Simulation summary

formula & space group & system & method & remark & result & experimental value \\
\hline
rhombohedral Si5C4Ge & R3m & at 4 GPa & GGA-PBEsol & doubtful: the cell's symmetry or starting geometry may have kept it from a lower structure & electronic density of states near the Fermi level (within about 0.2 eV) 0.229 states/eV per atom & - \\
antimony triselenide & - & atomically thin sheet & revPBE+D3(BJ) & - & theoretical VBM–CBM gap 0.82 eV & - \\
tetragonal BaAl2TiO6 & P4/mmm & - & MACE-MPA-0 (machine-learned potential) & without LO-TO splitting & highest optical phonon frequency at Γ 895 cm⁻¹ & - \\
trigonal Al2PAs & P3m1 & on the lattice of Ga2PAs & PET-OMAD-S (machine-learned potential) & - & shear modulus (VRH average) 38.22 GPa; Young's modulus (Voigt–Reuss–Hill average) 98.89 GPa; single-crystal elastic constant C11 137.7 GPa; single-crystal elastic constant C12 61.48 GPa; single-crystal elastic constant C13 41.60 GPa; single-crystal elastic constant C33 154.0 GPa & - \\
monoclinic Ga3Al3As2Sb4 & Cm & -0.8% biaxial strain in the (100) plane & GGA-PBEsol & - & electron band mass 0.12 m_0 & - \\
TiSiC2 & P3m1 & P3m1 order with 38% unlike pairs & r2SCAN meta-GGA & - & harmonic mean of the directional hole effective masses 0.712 m_0 & - \\
GeS & - & sheet & HSE06 hybrid DFT & - & ionization potential 5.47 eV & - \\
monoclinic BiFe2SbO6 & Cm & +1% biaxial strain in the (100) plane & GGA-PBE & - & a 5.412 Å; b lattice parameter 5.434 Å; c-axis length 10.04 Å; theoretical density 6.091 g/cc; average nearest-neighbour interatomic distance 1.966 Å; d_min(Sb–first shell) 2.054 Å & - \\
rhombohedral NiZnNBr & R3m & - & PBE+D3(BJ) & not the ground state & atomic volume 13.8 Å³ per atom & - \\
monoclinic InSc3O6 & Pm & at 8 GPa & GGA-PBE & - & atomic volume 12.2 Å³ per atom & - \\
rhombohedral NiCu3 & R-3m & +0.5% biaxial strain in the (0001) plane & MEAM (force field) & - & E(ε) − E(0) 0.545 meV per atom; average in-plane stress (tensile positive) 1.488 GPa & - \\
orthorhombic BaSrHfTiO6 & Pmmm & +0.75% uniaxial strain along [001] & GGA-PBE & - & atomic volume 13.7 Å³ per atom & - \\
cubic PbSrTi2O6 & Fm-3m & +2% uniaxial strain along [001] & r2SCAN meta-GGA & - & E(ε) − E(0) 3.618 meV per atom; tension-positive uniaxial stress 4.904 GPa & - \\
rhombohedral antimony & - & -0.5% biaxial strain in the (0001) plane & revPBE+D3(BJ) & - & theoretical VBM–CBM gap 0.00 eV & unstrained Sb (amorphous): band gap = 0.1 eV \\
tetragonal KAg2AsO4 & I-42m & +1.5% uniaxial strain along [110] & GGA-PBE & - & a 6.016 Å; c-axis length 7.158 Å; theoretical density 5.049 g/cc; average nearest-neighbour interatomic distance 2.045 Å; d_min(O–first shell) 1.737 Å; longest O–neighbour distance in the first coordination sphere 1.741 Å & unstrained KAg2AsO4 (I-42m): a = 5.903, c = 7.082 Å (293 K, diffraction) \\
orthorhombic CaMg3H8 & Immm & at 4.5 GPa & GLLB-SC & - & harmonic mean of the directional hole effective masses 1.008 m_0 & - \\
xenotime YPO4 & I41/amd & - & PBE0+D3(BJ)-ATM & - & theoretical minimum direct energy gap 8.537 eV & band gap = 8.1 eV \\
tetragonal SrCaCo2O4 & I4/mmm & +1.5% biaxial strain in the (110) plane & rigid-ion Morse (force field) & doubtful: it relaxed to a cell whose proportions differ from the given one's by over 8% & atomic volume 13.4 Å³ per atom & - \\
cubic Ba2TiSnO6 & Fm-3m & - & GGA-PBE & - & Poisson's ratio from the Hill-averaged bulk and shear moduli 0.238; polycrystalline P-wave velocity 6.505 km s⁻¹; vt (polycrystal) 3.815 km s⁻¹; θD from elastic constants 525.4 K & - \\
cubic perovskite BZO & - & +1% uniaxial strain along [111], other dimensions held & GGA-PBE & - & one-third of the trace of the high-frequency dielectric tensor 4.880 & unstrained BaZrO3 (Pm-3m): electronic permittivity = 4 \\
tetragonal Na2TiWO6 & P4/mmm & - & LAK & - & electronic density of states near the Fermi level (within about 0.2 eV) 0.064 states/eV per atom & - \\
tetragonal CdMgCl4 & I-4 & - & GGA-PBE & - & atomic volume 32.4 Å³ per atom & - \\
hexagonal Zr5CuPb3 & P63/mcm & at 0.5 GPa & EAM (force field) & doubtful: it relaxed to a cell whose proportions differ from the given one's by over 8%; without LO-TO splitting & highest optical phonon frequency at Γ 229 cm⁻¹ & - \\
orthorhombic CdSn2O5 & Cmcm & - & GGA-PBE & - & electron band mass 0.17 m_0 & - \\